DFT results

Task: estimate the HSE06 result for Ca4Bi6O13 (Amm2) (at 15 GPa).
Answer: volume 14.0 Å³ per atom

Task: estimate the HSE06 result for HfZr5Al3N3 (Cm, #8).
Answer: volume 16.2 Å³ per atom

Q: What does AM05 give for Ti3Ir2Pt (P4/mmm, #123)?
A: The volume is 14.7 Å³ per atom.

Q: What does PBEsol give for NaSe (P63/mmc)?
A: The volume is 24.8 Å³ per atom.

Q: What does PET-MAD-S 1.6 (machine-learned potential) give for Ti2SiN (P63/mmc, #194)?
A: The volume is 12.4 Å³ per atom.

Q: What does PBEsol give for SrCa3Ag6Ge2 (R3m) (remark: doubtful: it relaxed to a cell whose proportions differ from the given one's by over 8%)?
A: The volume is 21.2 Å³ per atom.

Task: estimate the PET-OMat-S (machine-learned potential) result for Sr3WO6 (C2/m).
Answer: volume 15.4 Å³ per atom

Task: estimate the r2SCAN result for AgCl3 (R-3m, #166).
Answer: volume 26.4 Å³ per atom

Task: estimate the r²SCAN+SOC result for Na3ZnF6 (R3).
Answer: volume 12.7 Å³ per atom

Q: What does HSEsol give for ordered In0.75Ga0.25P0.25Sb0.75 (R3m, #160) (pressurized to 0.5 GPa)?
A: The volume is 29.9 Å³ per atom.

Q: What does LDA give for ordered Sn0.25Si0.25Ge0.5 (Pmm2, #25)?
A: The volume is 24.2 Å³ per atom.

Q: What does PET-MAD-S 1.6 (machine-learned potential) give for GeSi6C (P3m1) (+1% biaxial strain in the (0001) plane)?
A: The volume is 18.2 Å³ per atom.

Task: estimate the LDA result for diamond (C) (under biaxial strain of +1.5% in the (110) plane).
Answer: volume 5.7 Å³ per atom
In the lab, unstrained C (Fd-3m) shows a volume of 5.67 Å³/atom (323 K, diffraction).

Q: What does r²SCAN+rVV10 give for NaInSe2 (P-3m1, #164) (under biaxial strain of -1% in the (0001) plane)?
A: The volume is 23.4 Å³ per atom.
Measurements on unstrained NaInSe2 (R-3m) find a volume of 23.79 Å³/atom (diffraction).

Q: What does r2SCAN give for Ag2GaBTe4 (I-4)?
A: The volume is 27.5 Å³ per atom.

Task: estimate the SOGGA11 result for PbHg3ZnTe5 (R3m, #160).
Answer: volume 39.4 Å³ per atom